Relaxed structures from a DFT study of Nb on As's site in As2Te3 (C2/m)

They can include metastable forms and reference structures, such as a clean host or a free molecule. Learned potentials proposed many of the starting structures, and made any amorphous part.

A periodic cell (As19NbTe30, charge -3, atomic moments summing to 0.7 μB), relaxed in r2SCAN+rVV10 with forces of up to 0.15 eV/Å left:
50
Lattice="-0.8559 0 9.9521 7.3066 -10.0542 0.0239 7.3066 10.0542 0.0239" pbc="T T T"
Te 5.464 -1.862 0.153
Te 5.305 -6.064 0.332
Te 5.515 2.03 0.292
Te 5.42 6.127 0.394
Te 12.61 0.075 0.45
As 3.007 -1.822 1.377
As 10.077 0.009 1.424
As 3.012 2.085 1.381
As 10.09 4.083 1.386
As 10.185 -4.066 1.469
Te 7.461 -4.111 2.641
Te 7.369 -0.033 2.703
Te 7.416 4.132 2.77
Te 7.606 8.097 2.829
Te 7.557 -7.998 2.864
Te 3.775 -4.042 3.335
Te 3.826 0.052 3.409
Te 10.766 2.005 3.412
Te 3.742 4.064 3.43
Te 10.88 -2.014 3.457
As 8.333 -2.064 4.133
As 8.291 2.047 4.221
As 8.591 -6.058 4.327
As 1.373 0.134 4.334
As 8.598 6.139 4.274
As 4.973 -6.143 5.61
As 5.415 -2.343 5.573
As 12.486 -0.01 5.732
As 5.482 6.123 5.834
As 4.867 1.462 6.21
Te 10.243 -3.972 6.635
Te 2.927 -1.93 6.558
Te 10.022 -0.032 6.592
Te 2.233 2.108 6.694
Te 9.854 4.029 6.667
Te 6.238 -4.303 7.075
Te 6.058 -8.025 7.192
Te 6.505 -0.53 7.164
Te 6.342 4.124 7.209
Te 6.312 8.236 7.291
Nb 3.901 0.233 8.132
As 3.548 -4.03 8.577
As 10.835 -1.958 8.595
As 10.763 1.985 8.559
As 3.814 4.217 8.599
Te 8.477 -6.003 9.61
Te 8.344 -2.08 9.636
Te 1.369 0.095 9.553
Te 8.36 6.148 9.626
Te 8.242 1.994 9.656

A periodic cell (As39NbTe60, charge -3, atomic moments summing to 0.7 μB), relaxed in r2SCAN+rVV10:
100
Lattice="-14.6132 0 -0.0479 -6.4507 10.0542 -9.9761 -6.4507 -10.0542 -9.9761" pbc="T T T"
Te -14.818 -0.005 -19.593
As -17.374 -0.001 -18.519
Te -12.68 -2.136 -17.158
Te -19.949 -0.005 -17.063
Te -12.622 2.094 -16.951
Te -16.404 -2.022 -16.619
Te -23.799 0.005 -16.562
Te -16.469 2.019 -16.607
As -11.633 -4.045 -15.654
As -18.842 -2.019 -15.607
As -18.876 2.038 -15.516
As -11.519 4.16 -15.538
As -11.535 0.245 -15.351
As -22.129 -2.333 -14.476
As -15.064 -4.049 -14.357
As -15.09 -0.021 -14.394
As -15.229 4.073 -14.436
As -22.657 1.404 -13.769
Te -9.951 -1.987 -13.4
Te -17.533 -0.052 -13.396
Te -17.649 4.07 -13.364
Te -10.229 -6.057 -13.318
Te -17.497 -4.042 -13.333
Te -10.719 1.999 -13.317
Te -10.161 6.044 -13.336
Te -21.248 -4.258 -12.899
Te -13.956 -2.003 -12.891
Te -14.178 2.057 -12.851
Te -14.039 6.02 -12.918
Te -13.991 -6.057 -12.848
Te -21.023 -0.524 -12.79
Te -21.25 4.153 -12.808
Nb -9.054 0.195 -11.802
As -16.698 2.014 -11.5
As -16.635 -6.082 -11.376
As -9.285 -4.031 -11.417
As -16.587 -2.065 -11.378
As -9.094 4.082 -11.378
As -16.668 6.086 -11.366
As -9.331 8.058 -11.383
As -9.339 -8.052 -11.347
Te -11.64 0.037 -10.453
Te -11.808 -3.978 -10.364
Te -19.278 1.957 -10.365
Te -11.869 -8.038 -10.271
Te -19.135 -6.029 -10.274
Te -19.099 -2.108 -10.293
Te -11.83 4.051 -10.326
Te -19.18 6.072 -10.327
Te -11.87 8.03 -10.312
Te -8.343 -1.872 -9.821
Te -15.589 -4.05 -9.656
Te -15.676 0.047 -9.724
Te -8.32 2.004 -9.72
Te -15.715 4.001 -9.723
Te -8.321 6.03 -9.676
Te -15.668 -8.066 -9.608
Te -8.35 -6.04 -9.618
Te -15.667 8.04 -9.636
As -10.815 -1.887 -8.687
As -18.213 0.014 -8.663
As -10.857 2.059 -8.672
As -18.259 4.015 -8.669
As -10.884 -5.979 -8.554
As -10.912 5.996 -8.589
As -18.189 -8.037 -8.482
As -18.093 -4.045 -8.514
As -18.296 8.084 -8.481
Te -6.151 -3.968 -7.179
Te -13.503 -1.973 -7.211
Te -13.511 2.032 -7.15
Te -13.464 6.005 -7.173
Te -13.502 -6.004 -7.083
Te -6.236 -0.026 -7.145
Te -6.242 3.975 -7.12
Te -17.264 -1.982 -6.656
Te -17.335 1.993 -6.706
Te -17.327 5.971 -6.704
Te -17.247 -6.066 -6.594
Te -9.96 -3.984 -6.64
Te -9.97 0.019 -6.649
Te -9.957 4.018 -6.649
As -12.42 -3.945 -5.659
As -12.437 0.017 -5.69
As -5.163 1.992 -5.65
As -5.106 -1.983 -5.636
As -12.397 4.001 -5.636
As -8.67 -1.991 -4.384
As -15.951 -0.016 -4.387
As -8.657 1.99 -4.363
As -15.955 3.866 -4.417
As -15.826 -4.029 -4.338
Te -11.103 -1.973 -3.352
Te -11.096 2.018 -3.354
Te -3.791 0.004 -3.329
Te -14.862 -1.933 -2.872
Te -7.572 -0.004 -2.855
Te -14.877 1.957 -2.861
As -10.206 -0.04 -1.344
Te -12.739 0.008 -0.284

A periodic cell (As19NbTe30, charge -1, atomic moments summing to 0.7 μB), relaxed in r2SCAN+rVV10 with forces of up to 0.18 eV/Å left:
50
Lattice="-0.8559 0 9.9521 7.3066 -10.0542 0.0239 7.3066 10.0542 0.0239" pbc="T T T"
Te 5.469 1.859 0.167
Te 5.457 -2.073 0.325
Te 5.34 6.074 0.358
Te 5.302 -6.135 0.46
Te 12.582 -0.022 0.464
As 10.113 -4.055 1.407
As 2.937 -2.062 1.394
As 3.041 1.864 1.388
As 10.048 -0.005 1.462
As 10.078 4.022 1.511
Te 7.311 4.079 2.589
Te 7.381 -4.12 2.737
Te 7.284 -0.035 2.669
Te 7.563 -8.058 2.753
Te 7.477 8.075 2.777
Te 3.743 4.065 3.347
Te 3.607 -4.099 3.377
Te 10.763 -1.998 3.441
Te 3.724 -0.094 3.397
Te 10.74 2.027 3.471
As 8.202 2.053 4.104
As 8.268 -2.049 4.201
As 1.247 -0.02 4.237
As 8.421 6.041 4.216
As 8.57 -6.099 4.26
As 5.368 2.372 5.539
As 5.157 6.192 5.69
As 12.632 0.036 5.808
As 5.429 -6.073 5.881
As 5.109 -1.888 6.331
Te 2.486 -2.076 6.599
Te 10.127 0.019 6.562
Te 2.946 1.927 6.564
Te 10.195 3.973 6.624
Te 10.009 -4.013 6.658
Te 6.449 0.502 7.068
Te 6.308 4.261 7.113
Te 6.342 -8.126 7.349
Te 6.203 8.071 7.283
Te 6.294 -4.173 7.495
Nb 3.924 -0.273 8.183
As 3.589 4.074 8.539
As 10.798 -1.967 8.597
As 10.777 1.904 8.596
As 3.588 -4.29 8.665
Te 1.411 -0.053 9.532
Te 8.404 -6.128 9.632
Te 8.294 -2.014 9.635
Te 8.278 1.981 9.578
Te 8.326 5.977 9.655

A periodic cell (As39NbTe60, charge -1, atomic moments summing to 0.7 μB), relaxed in r2SCAN+rVV10:
100
Lattice="-14.6132 0 -0.0479 -6.4507 10.0542 -9.9761 -6.4507 -10.0542 -9.9761" pbc="T T T"
Te -14.828 -0.025 -19.631
As -17.393 -0.016 -18.534
Te -19.949 0.006 -17.079
Te -12.636 2.017 -17.09
Te -12.642 -1.997 -17.048
Te -23.725 -0.021 -16.652
Te -16.464 -2.029 -16.626
Te -16.421 1.993 -16.633
As -11.577 -4.063 -15.618
As -18.843 2.005 -15.58
As -11.609 4.06 -15.616
As -18.881 -2.013 -15.544
As -11.514 -0.02 -15.536
As -22.248 2.26 -14.542
As -15.191 -4.079 -14.407
As -15.086 3.995 -14.359
As -15.053 -0.016 -14.345
As -22.572 -1.736 -13.732
Te -17.618 -4.039 -13.354
Te -17.507 0.018 -13.379
Te -10.023 1.917 -13.382
Te -10.262 -6.048 -13.308
Te -10.575 -2.043 -13.265
Te -17.522 4.004 -13.34
Te -10.249 6.039 -13.322
Te -21.297 4.187 -12.97
Te -14.075 -6.05 -12.895
Te -13.974 1.991 -12.851
Te -14.031 6.019 -12.862
Te -14.107 -2.053 -12.822
Te -21.052 0.552 -12.836
Te -21.399 -4.065 -12.735
Nb -9.03 -0.235 -11.77
As -16.661 -2.026 -11.458
As -9.376 -8.113 -11.381
As -16.675 -6.077 -11.396
As -16.606 2.027 -11.376
As -9.296 4.034 -11.41
As -16.639 6.03 -11.407
As -9.358 8.029 -11.384
As -9.367 -4.179 -11.342
Te -19.239 -1.958 -10.353
Te -11.616 -0.038 -10.424
Te -11.91 -8.067 -10.3
Te -19.212 -6.059 -10.321
Te -19.122 2.064 -10.289
Te -11.82 3.973 -10.338
Te -19.168 6.016 -10.309
Te -11.885 8.008 -10.29
Te -11.923 -4.067 -10.245
Te -8.343 1.867 -9.837
Te -15.676 -8.048 -9.684
Te -15.715 -4.025 -9.703
Te -8.349 -2.042 -9.725
Te -15.653 -0.032 -9.687
Te -15.62 4.044 -9.667
Te -8.365 6.018 -9.662
Te -15.678 8.052 -9.676
Te -8.416 -6.082 -9.644
As -18.268 -3.983 -8.671
As -10.825 1.925 -8.679
As -18.209 -8.07 -8.551
As -10.877 -2.033 -8.611
As -18.185 0.021 -8.634
As -10.904 6.013 -8.551
As -18.212 8.058 -8.573
As -10.96 -6.055 -8.536
As -18.139 4.074 -8.55
Te -6.245 0.024 -7.179
Te -13.5 1.984 -7.187
Te -6.196 4.005 -7.186
Te -13.508 -6.046 -7.106
Te -6.263 -4.014 -7.148
Te -13.527 -2.018 -7.142
Te -13.493 6.024 -7.1
Te -17.335 -5.986 -6.699
Te -17.351 -2.006 -6.68
Te -9.997 -4.053 -6.622
Te -9.974 -0.033 -6.643
Te -17.301 2.011 -6.643
Te -9.947 4.002 -6.629
Te -17.287 6.081 -6.643
As -5.187 -1.993 -5.668
As -12.435 -0.002 -5.667
As -5.162 2 -5.656
As -12.404 3.97 -5.653
As -12.44 -3.998 -5.619
As -15.97 -3.88 -4.435
As -8.684 -2.033 -4.4
As -15.991 0.03 -4.416
As -8.706 1.974 -4.406
As -15.973 4.057 -4.38
Te -11.115 -2.026 -3.365
Te -11.136 1.987 -3.378
Te -3.823 -0.009 -3.341
Te -14.896 -1.95 -2.891
Te -7.603 -0.026 -2.895
Te -14.913 2.014 -2.917
As -10.207 -0.014 -1.422
Te -12.743 -0.004 -0.332

A periodic cell (As19NbTe30, charge -1, atomic moments summing to 0.7 μB), relaxed in r2SCAN+rVV10 with forces of up to 0.14 eV/Å left:
50
Lattice="-0.8559 0 9.9521 7.3066 -10.0542 0.0239 7.3066 10.0542 0.0239" pbc="T T T"
Te 5.478 -1.862 0.143
Te 5.335 -6.087 0.338
Te 5.474 2.084 0.311
Te 5.3 6.138 0.448
Te 12.575 0.016 0.465
As 3.053 -1.863 1.37
As 10.038 -0.008 1.446
As 2.95 2.064 1.375
As 10.114 4.033 1.392
As 10.066 -4.02 1.474
Te 7.299 -4.1 2.534
Te 7.258 0.029 2.625
Te 7.478 -8.088 2.742
Te 7.379 4.121 2.722
Te 7.575 8.048 2.748
Te 3.753 -4.081 3.334
Te 3.723 0.093 3.38
Te 10.733 1.979 3.419
Te 3.592 4.107 3.352
Te 10.7 -2.032 3.467
As 8.151 -2.07 4.062
As 8.402 -6.048 4.179
As 1.25 0.019 4.223
As 8.235 2.037 4.176
As 8.584 6.091 4.25
As 5.368 -2.382 5.511
As 5.181 -6.193 5.681
As 12.677 -0.036 5.806
As 5.482 6.087 5.878
As 5.131 1.89 6.311
Te 10.164 -0.024 6.534
Te 10.236 -3.97 6.589
Te 2.959 -1.916 6.555
Te 2.503 2.065 6.582
Te 10.023 4 6.635
Te 6.456 -0.503 7.029
Te 6.321 -4.255 7.095
Te 6.225 -8.068 7.289
Te 6.375 8.135 7.363
Te 6.326 4.175 7.484
Nb 3.956 0.279 8.18
As 3.585 -4.084 8.521
As 10.783 -1.909 8.585
As 10.797 1.956 8.574
As 3.609 4.296 8.637
Te 8.274 -1.99 9.535
Te 1.433 0.049 9.512
Te 8.342 -5.99 9.62
Te 8.298 2.004 9.611
Te 8.411 6.121 9.619

A periodic cell (As39NbTe60, charge -1, atomic moments summing to 0.7 μB), relaxed in r2SCAN+rVV10:
100
Lattice="-14.6132 0 -0.0479 -6.4507 10.0542 -9.9761 -6.4507 -10.0542 -9.9761" pbc="T T T"
Te -14.816 0.014 -19.624
As -17.383 0.038 -18.534
Te -12.602 -2.012 -17.066
Te -19.937 0.023 -17.082
Te -12.63 2.003 -17.043
Te -16.418 -1.988 -16.621
Te -23.705 0.02 -16.65
Te -16.452 2.023 -16.614
As -11.543 -4.037 -15.586
As -18.843 -1.977 -15.59
As -11.574 4.074 -15.614
As -11.495 0.027 -15.536
As -18.868 2.045 -15.538
As -22.212 -2.278 -14.501
As -15.073 -4.012 -14.359
As -15.064 -0.003 -14.354
As -15.202 4.062 -14.416
As -22.572 1.725 -13.744
Te -9.979 -1.908 -13.357
Te -17.508 -0.029 -13.371
Te -17.615 4.044 -13.352
Te -10.219 -6.033 -13.313
Te -17.503 -4.003 -13.335
Te -10.242 6.053 -13.306
Te -10.576 2.057 -13.241
Te -14.006 -6.027 -12.862
Te -21.275 -4.216 -12.942
Te -13.961 -1.995 -12.855
Te -14.059 6.032 -12.897
Te -21.034 -0.537 -12.793
Te -14.105 2.05 -12.845
Te -21.383 4.031 -12.737
Nb -9.021 0.254 -11.752
As -16.652 1.995 -11.464
As -9.336 -8.067 -11.378
As -16.619 -6.049 -11.404
As -9.267 -4.048 -11.389
As -16.584 -2.046 -11.37
As -16.661 6.057 -11.397
As -9.355 8.08 -11.377
As -9.362 4.16 -11.339
Te -11.614 0.037 -10.425
Te -11.869 -8.011 -10.29
Te -19.147 -6.018 -10.305
Te -11.802 -3.973 -10.332
Te -19.111 -2.072 -10.284
Te -19.223 1.963 -10.348
Te -19.194 6.059 -10.313
Te -11.891 8.063 -10.298
Te -11.918 4.072 -10.246
Te -8.33 -1.849 -9.805
Te -15.661 -8.056 -9.669
Te -15.603 -4.045 -9.651
Te -15.642 0.037 -9.691
Te -8.336 2.061 -9.709
Te -15.698 4.017 -9.719
Te -8.387 6.074 -9.655
Te -15.654 8.049 -9.685
Te -8.352 -6.029 -9.647
As -10.813 -1.9 -8.659
As -18.246 4.006 -8.666
As -18.197 -8.036 -8.573
As -10.894 -5.985 -8.55
As -18.183 0 -8.63
As -10.871 2.048 -8.616
As -18.117 -4.055 -8.533
As -10.934 6.074 -8.531
As -18.177 8.091 -8.543
Te -6.188 -3.989 -7.197
Te -13.496 -1.961 -7.184
Te -6.225 0.003 -7.156
Te -13.492 -5.999 -7.095
Te -13.505 2.037 -7.132
Te -6.223 4.047 -7.096
Te -13.482 6.056 -7.12
Te -17.313 2.002 -6.679
Te -17.284 5.993 -6.698
Te -17.282 -6.082 -6.633
Te -9.946 -3.989 -6.633
Te -17.29 -2.01 -6.641
Te -9.955 0.034 -6.644
Te -9.968 4.049 -6.635
As -5.154 -1.984 -5.662
As -12.416 0.02 -5.662
As -12.402 -3.945 -5.649
As -5.135 2.016 -5.635
As -12.406 4.023 -5.617
As -15.949 -4.096 -4.376
As -8.684 -1.992 -4.402
As -15.972 -0.062 -4.411
As -8.66 2.017 -4.386
As -15.946 3.86 -4.428
Te -11.117 -1.982 -3.377
Te -11.094 2.037 -3.366
Te -3.807 0.007 -3.34
Te -14.891 -2.042 -2.908
Te -7.585 0.009 -2.886
Te -14.88 1.926 -2.889
As -10.19 -0.003 -1.42
Te -12.724 0 -0.323

A periodic cell (As19NbTe30, charge +1, atomic moments summing to 0.7 μB), relaxed in r2SCAN+rVV10 with forces of up to 0.15 eV/Å left:
50
Lattice="-0.8559 0 9.9521 7.3066 -10.0542 0.0239 7.3066 10.0542 0.0239" pbc="T T T"
Te 5.449 -1.912 0.185
Te 5.361 -6.06 0.336
Te 5.413 2.051 0.272
Te 12.642 -0.052 0.449
Te 5.333 6.107 0.403
As 10.067 3.889 1.293
As 3.032 -1.934 1.445
As 2.878 2.076 1.359
As 10.103 -4.025 1.476
As 10.102 -0.046 1.457
Te 7.336 -4.056 2.586
Te 7.355 0.05 2.602
Te 7.498 -8.1 2.791
Te 7.458 4.102 2.763
Te 7.644 8.037 2.894
Te 3.813 0.095 3.34
Te 3.59 4.099 3.314
Te 10.746 -2.013 3.45
Te 10.866 1.986 3.396
Te 3.859 -4.056 3.473
As 8.208 -2.01 4.111
As 8.406 -6.045 4.211
As 8.368 2.02 4.166
As 1.353 0.03 4.293
As 8.63 6.074 4.402
As 5.058 -2.392 5.286
As 5.208 -6.193 5.724
As 12.734 -0.051 5.824
As 5.372 6.031 5.806
As 5.139 1.922 5.994
Te 10.171 -3.982 6.582
Te 2.758 -1.932 6.567
Te 10.229 -0.006 6.567
Te 2.541 2.04 6.634
Te 10.043 3.954 6.661
Te 6.221 -4.107 6.987
Te 6.258 -0.155 7.144
Te 6.303 -8.093 7.343
Te 6.269 4.019 7.338
Te 6.337 8.022 7.35
Nb 3.747 0.147 8.277
As 3.559 -4.162 8.539
As 10.824 -1.942 8.558
As 10.911 1.892 8.615
As 3.591 4.248 8.625
Te 8.292 -1.948 9.536
Te 8.335 -5.987 9.609
Te 1.262 -0.046 9.643
Te 8.338 1.971 9.595
Te 8.391 6.054 9.669

A periodic cell (As19NbTe30, charge +1, atomic moments summing to 0.7 μB), relaxed in r2SCAN+rVV10 with forces of up to 0.13 eV/Å left:
50
Lattice="-0.8559 0 9.9521 7.3066 -10.0542 0.0239 7.3066 10.0542 0.0239" pbc="T T T"
Te 5.434 -1.894 0.185
Te 5.36 -6.044 0.338
Te 5.41 2.07 0.273
Te 5.331 6.135 0.403
Te 12.639 -0.028 0.461
As 10.072 3.92 1.311
As 2.877 2.095 1.352
As 10.098 -3.981 1.478
As 3.033 -1.925 1.468
As 10.103 -0.019 1.458
Te 7.335 -4.033 2.58
Te 7.329 0.063 2.574
Te 7.445 4.116 2.742
Te 7.488 -8.066 2.769
Te 7.622 8.046 2.879
Te 3.782 0.114 3.337
Te 3.583 4.118 3.305
Te 10.839 2.004 3.4
Te 3.856 -4.025 3.458
Te 10.743 -1.992 3.453
As 8.201 -1.981 4.101
As 8.333 2.032 4.146
As 8.406 -6.018 4.208
As 1.312 0.054 4.267
As 8.635 6.091 4.383
As 5.085 -2.365 5.313
As 5.268 -6.179 5.749
As 12.766 -0.029 5.842
As 5.41 6.056 5.817
As 5.148 1.963 6
Te 10.204 -3.955 6.579
Te 2.766 -1.921 6.567
Te 10.252 0.019 6.555
Te 2.524 2.067 6.624
Te 10.091 3.965 6.648
Te 6.255 -4.081 7.007
Te 6.224 -0.15 7.123
Te 6.33 -8.074 7.378
Te 6.296 4.036 7.352
Te 6.365 8.043 7.373
Nb 3.714 0.181 8.275
As 3.558 -4.144 8.537
As 10.828 -1.912 8.556
As 10.918 1.92 8.618
As 3.593 4.276 8.633
Te 8.297 -1.924 9.524
Te 8.341 -5.948 9.605
Te 8.356 1.997 9.595
Te 1.254 -0.03 9.656
Te 8.394 6.066 9.66

A periodic cell (As39NbTe60, charge +1, atomic moments summing to 0.7 μB), relaxed in r2SCAN+rVV10:
100
Lattice="-14.6132 0 -0.0479 -6.4507 10.0542 -9.9761 -6.4507 -10.0542 -9.9761" pbc="T T T"
Te -14.803 -0.001 -19.598
As -17.347 0.015 -18.535
Te -19.953 0.017 -17.086
Te -12.629 2.008 -17.062
Te -12.606 -1.992 -17.041
Te -16.429 -1.999 -16.619
Te -23.703 0.029 -16.634
Te -16.426 2.007 -16.622
As -11.551 -4.028 -15.557
As -18.863 -1.986 -15.581
As -11.519 0.017 -15.551
As -18.862 2.023 -15.584
As -11.592 4.064 -15.606
As -22.459 -2.154 -14.524
As -22.303 2.1 -14.495
As -15.063 -4.02 -14.339
As -15.047 0.005 -14.323
As -15.056 4.021 -14.35
Te -10.244 -6.055 -13.286
Te -17.517 -4.004 -13.35
Te -10.173 -1.951 -13.263
Te -17.498 0.016 -13.334
Te -10.093 1.978 -13.3
Te -17.496 4.016 -13.333
Te -10.195 6.043 -13.289
Te -14.012 -6.042 -12.851
Te -21.333 -4.069 -12.943
Te -21.366 0.037 -12.927
Te -21.267 4.072 -12.916
Te -13.993 6.031 -12.852
Te -13.992 -2.008 -12.817
Te -13.976 2.008 -12.817
As -9.326 -8.087 -11.369
As -16.611 -6.035 -11.406
As -9.337 -4.113 -11.368
As -16.599 -2.014 -11.406
Nb -9.204 0.053 -11.438
As -16.572 2 -11.42
As -9.309 4.103 -11.384
As -16.597 6.02 -11.392
As -9.323 8.055 -11.366
Te -19.164 -1.992 -10.363
Te -11.863 -8.045 -10.296
Te -19.159 -6.027 -10.346
Te -11.862 -4.028 -10.283
Te -11.763 -0.038 -10.303
Te -19.14 2.029 -10.349
Te -11.832 4.015 -10.312
Te -19.135 6.038 -10.307
Te -11.861 8.048 -10.298
Te -15.645 -8.026 -9.677
Te -8.358 -6.058 -9.659
Te -15.659 -4.011 -9.666
Te -8.361 -1.983 -9.709
Te -15.643 -0.015 -9.663
Te -8.332 2.001 -9.688
Te -15.63 4.004 -9.669
Te -15.629 8.05 -9.673
Te -8.348 6.062 -9.649
As -18.181 -8.008 -8.605
As -10.894 -6.053 -8.552
As -18.204 -3.99 -8.629
As -18.171 -0.016 -8.625
As -10.89 2.026 -8.551
As -18.189 3.965 -8.649
As -10.887 6.077 -8.559
As -18.159 8.077 -8.587
As -10.88 -2.037 -8.536
Te -6.227 -4.021 -7.177
Te -6.229 0.018 -7.176
Te -13.479 -6.026 -7.111
Te -13.472 -2.016 -7.093
Te -13.435 2.035 -7.104
Te -6.177 4.048 -7.106
Te -13.49 6.056 -7.102
Te -17.3 -5.995 -6.66
Te -17.33 -2.008 -6.679
Te -17.291 1.989 -6.662
Te -9.966 -4.038 -6.606
Te -9.948 -0.023 -6.617
Te -9.983 4.019 -6.629
Te -17.241 6.041 -6.575
As -5.183 -1.986 -5.677
As -12.401 -4.025 -5.581
As -12.381 0 -5.59
As -5.132 1.991 -5.637
As -12.399 4.066 -5.567
As -15.91 -3.991 -4.393
As -8.642 -2.024 -4.394
As -15.948 -0.033 -4.392
As -8.656 2 -4.396
As -15.975 3.954 -4.414
Te -11.07 -2.018 -3.355
Te -11.085 2.018 -3.354
Te -3.788 -0.015 -3.337
Te -14.86 -2.003 -2.861
Te -7.568 0 -2.887
Te -14.874 1.97 -2.893
As -10.15 -0.007 -1.43
Te -12.687 -0.008 -0.324

A periodic cell (As19NbTe30, charge +1, atomic moments summing to 0.7 μB), relaxed in r2SCAN+rVV10:
50
Lattice="-0.8559 0 9.9521 7.3066 -10.0542 0.0239 7.3066 10.0542 0.0239" pbc="T T T"
Te 5.45 -1.971 0.259
Te 5.472 2.05 0.301
Te 5.33 -6.101 0.404
Te 5.363 6.104 0.408
Te 12.66 -0.026 0.512
As 10.038 3.823 1.329
As 10.111 -3.955 1.414
As 2.963 2.13 1.429
As 2.972 -1.931 1.466
As 10.134 -0.05 1.486
Te 7.345 -4.035 2.647
Te 7.3 0.005 2.577
Te 7.398 4.125 2.727
Te 7.536 -8.031 2.836
Te 7.586 8.052 2.917
Te 3.767 0.041 3.408
Te 3.62 4.089 3.353
Te 10.748 -2.022 3.482
Te 10.758 1.982 3.482
Te 3.826 -4.075 3.55
As 8.21 -1.998 4.137
As 8.222 2.011 4.144
As 8.456 -6.028 4.299
As 1.306 0.043 4.322
As 8.559 6.082 4.401
As 4.901 -2.373 5.341
As 5.31 2.207 5.647
As 5.251 -6.158 5.779
As 5.393 6.139 5.807
As 12.763 0.001 5.867
Te 10.184 -3.952 6.629
Te 10.245 0.003 6.58
Te 2.815 2.03 6.622
Te 2.636 -1.994 6.654
Te 10.072 3.933 6.707
Te 6.193 -4.055 7.045
Te 6.11 0.11 7.043
Te 6.327 4.109 7.244
Te 6.337 -8.054 7.385
Te 6.354 8.07 7.411
Nb 3.727 0.042 8.421
As 3.542 -4.214 8.6
As 10.896 -1.923 8.613
As 10.923 1.903 8.6
As 3.615 4.217 8.565
Te 8.39 -5.996 9.614
Te 8.352 -1.963 9.577
Te 8.343 1.925 9.589
Te 1.228 -0.033 9.685
Te 8.361 6.02 9.716

A periodic cell (As19NbTe30, charge +2), relaxed in HSE06 with forces of up to 0.15 eV/Å left:
50
Lattice="-0.8559 0 9.9521 7.3066 -10.0542 0.0239 7.3066 10.0542 0.0239" pbc="T T T"
Te 5.494 1.991 0.246
Te 5.494 -1.994 0.253
Te 5.361 -6.109 0.353
Te 5.371 6.111 0.351
Te 12.656 0 0.462
As 10.137 -3.866 1.364
As 10.127 3.868 1.362
As 3.117 -2.169 1.525
As 10.158 0.002 1.488
As 3.113 2.177 1.512
Te 7.344 -0.004 2.556
Te 7.421 -4.08 2.674
Te 7.417 4.078 2.674
Te 7.616 -8.049 2.875
Te 7.617 8.045 2.873
Te 3.705 -4.049 3.442
Te 3.809 -0.005 3.439
Te 3.706 4.041 3.442
Te 10.777 -1.998 3.474
Te 10.773 1.993 3.474
As 8.252 -2.008 4.107
As 8.248 2.003 4.105
As 8.52 -6.045 4.329
As 1.358 -0.001 4.324
As 8.517 6.042 4.329
As 5.071 -2.108 5.562
As 5.076 2.105 5.565
As 5.312 -6.099 5.778
As 12.689 0.003 5.825
As 5.31 6.101 5.773
Te 10.206 0 6.604
Te 10.14 -3.969 6.656
Te 2.693 -1.988 6.679
Te 2.695 1.986 6.677
Te 10.142 3.968 6.66
Te 6.245 -4.019 7.101
Te 6.001 -0.003 7.079
Te 6.244 4.02 7.099
Te 6.309 -8.062 7.325
Te 6.308 8.064 7.321
As 3.581 -4.237 8.548
Nb 3.538 -0.002 8.542
As 3.589 4.243 8.548
As 10.926 -1.891 8.595
As 10.927 1.893 8.599
Te 8.396 -1.965 9.603
Te 8.395 1.957 9.602
Te 8.46 -6.01 9.707
Te 1.244 -0.006 9.708
Te 8.455 6.006 9.708

A periodic cell (As19NbTe30, charge +1, net moment 1 μB), relaxed in HSE06:
50
Lattice="-0.8559 0 9.9521 7.3066 -10.0542 0.0239 7.3066 10.0542 0.0239" pbc="T T T"
Te 5.44 1.958 0.243
Te 5.455 -2.049 0.301
Te 5.333 -6.099 0.394
Te 5.334 6.099 0.37
Te 12.639 0.028 0.499
As 10.085 -3.832 1.327
As 3 -2.143 1.433
As 2.999 1.902 1.424
As 10.113 3.958 1.401
As 10.134 0.065 1.486
Te 7.324 -0.01 2.555
Te 7.454 -4.133 2.739
Te 7.357 4.051 2.659
Te 7.557 8.031 2.836
Te 7.618 -8.058 2.917
Te 3.618 -4.089 3.336
Te 3.76 -0.044 3.39
Te 10.76 -1.974 3.477
Te 10.726 2.022 3.462
Te 3.819 4.077 3.576
As 8.249 -2.003 4.127
As 8.208 1.994 4.112
As 1.319 -0.049 4.307
As 8.471 6.023 4.278
As 8.573 -6.094 4.401
As 4.885 2.402 5.347
As 5.275 -2.213 5.667
As 5.383 -6.144 5.838
As 5.221 6.186 5.766
As 12.737 0.018 5.893
Te 2.812 -2.036 6.625
Te 10.24 0.008 6.621
Te 10.188 3.957 6.639
Te 10.073 -3.926 6.719
Te 2.647 1.999 6.655
Te 6.173 4.09 7.001
Te 6.087 -0.157 7.081
Te 6.293 -4.107 7.242
Te 6.334 -8.068 7.425
Te 6.292 8.068 7.379
Nb 3.709 -0.049 8.423
As 3.589 -4.228 8.563
As 10.907 -1.897 8.609
As 10.892 1.914 8.636
As 3.537 4.228 8.589
Te 8.36 -1.949 9.62
Te 8.37 1.955 9.598
Te 8.408 5.997 9.623
Te 8.405 -6.009 9.723
Te 1.235 0.028 9.696

A periodic cell (As19NbTe30), relaxed in HSE06:
50
Lattice="-0.8559 0 9.9521 7.3066 -10.0542 0.0239 7.3066 10.0542 0.0239" pbc="T T T"
Te 5.476 1.85 0.137
Te 5.479 -2.1 0.283
Te 5.328 6.059 0.326
Te 5.306 -6.142 0.44
Te 12.597 -0.017 0.441
As 10.102 -3.989 1.337
As 2.991 -2.089 1.358
As 3.113 1.852 1.406
As 10.111 0.006 1.483
As 10.107 4.01 1.481
Te 7.365 -0.043 2.636
Te 7.357 4.048 2.621
Te 7.451 -4.125 2.74
Te 7.637 -8.09 2.818
Te 7.567 8.058 2.77
Te 3.618 -4.109 3.331
Te 10.814 -2.002 3.414
Te 3.806 -0.102 3.364
Te 10.77 2.002 3.445
Te 3.796 4.054 3.388
As 8.255 2.012 4.105
As 8.342 -2.046 4.168
As 8.445 6.025 4.204
As 8.621 -6.108 4.278
As 1.357 -0.048 4.25
As 5.154 2.458 5.467
As 5.182 6.229 5.706
As 12.641 0.022 5.823
As 5.437 -6.08 5.891
As 5.177 -1.887 6.42
Te 2.572 -2.039 6.606
Te 10.154 0.011 6.598
Te 2.84 1.919 6.595
Te 10.226 3.961 6.618
Te 10.04 -3.995 6.662
Te 6.309 0.57 7.033
Te 6.25 4.231 7.051
Te 6.318 -8.129 7.344
Te 6.225 8.089 7.311
Te 6.321 -4.236 7.536
Nb 3.943 -0.26 8.188
As 3.556 4.135 8.547
As 10.838 -1.947 8.6
As 10.794 1.895 8.588
As 3.62 -4.306 8.658
Te 8.347 -2.018 9.648
Te 1.456 -0.03 9.554
Te 8.314 1.944 9.602
Te 8.372 5.961 9.648
Te 8.435 -6.114 9.687
